Simulation summary

At the DFT-HSE06 level, fluorite-type strontium fluoride ([001]–[110] shear strain: +4.5%) shows a computed VBM–CBM gap of 9.0 eV.

According to DFT-HSE06, β-tellurium trioxide ((0001) in-plane biaxial strain of -2%) has a computed VBM–CBM gap of 3.1 eV. Experiment gives unstrained TeO3 (VF3-type rhombohedral (phase I, beta-TeO3), R-3c) a band gap of 3.25 eV (powder).

According to DFT (LDA), Hf1 Ir7 in Fm$\bar{3}$m has a computed VBM–CBM gap of 0.0 eV.

At the r2SCAN+SOC level, Fe2 Mn1 Ti3 in P4/mmm shows a computed VBM–CBM gap of 0.0 eV.

According to DFT-HSE06, Al3 Ba1 Mg1 in I$\bar{4}$m2 has a computed VBM–CBM gap of 0.0 eV.

At the DD-RSH-CAM+SOC level, Li2AgBiBr6 in R3 (remark: doubtful: the step to a band edge, which was taken from another method's bands, may not hold here) shows a computed VBM–CBM gap of 3.5 eV.

At the DFT-HSE06 level, La1 Zn3 in P6$_{3}$/mmc (cell parameters taken from LaAl$_{3}$) shows a computed VBM–CBM gap of 0.0 eV.

At the DSH level, S5 Se1 Sn2 Zr1 in Cm shows a computed VBM–CBM gap of 1.5 eV.